DFT results

Formula  Space group  System  Theory  Remark  IP [eV]  measured
alpha-titanium nitride iodide  Pmmn  sheet, 1L nanosheet  SCAN  -  5.47  -
alpha-germanium monosulfide  -  sheet, N = 2 layers  HSE06@PBE  -  5.16  GeS (orthorhombic (GeS-type, Pnma)): ionisation energy 5.7 eV (photoemission)
PbO  -  sheet  PBEsol  -  4.84  -
Hf2N2O(101)  I4/mmm  3.7 Å thin film  PBEsol  -  5.26  -
HgP4(010)  P21/c  7.8 Å thin film  r²SCAN+rVV10  -  5.07  -
InGaAlAs3  P3m1  (11-20) surface, 4.1 Å film  PBEsol  -  5.35  -
FePtSi2(001)  P21  4.7 Å thin film  rev-vdW-DF2  doubtful  5.23  -
RbGdSe2(11-20)  R-3m  8.4 Å thin film  PBEsol  -  4.40  -
WSTe  P63mc  sheet, 1 layer  PBE+D3(BJ)  doubtful  4.36  -
rhombohedral chromium tribromide  -  sheet, 1L nanosheet  LDA  -  6.28  -
Ga2AlSb3(110)  C2221  11.6 Å thin film  HSE06@PBE  -  4.75  -
TiSiO4  Cmmm  (100) surface, 15.6 Å film  PBEsol  -  7.53  -
Ag2InAlSe4(100)  I-4  9.0 Å thin film  PBE+D3(BJ)  -  5.70  -
CdZnSSe(11-20)  P3m1  8.2 Å thin film  HSE06@PBE  -  6.51  -
gallium telluride  -  sheet  HSE06@PBE  -  5.66  -
vacancy-ordered double perovskite cesium hexabromoplatinate(110)  Fm-3m  3.8 Å thin film  r²SCAN+D3(BJ)-ATM  -  6.51  -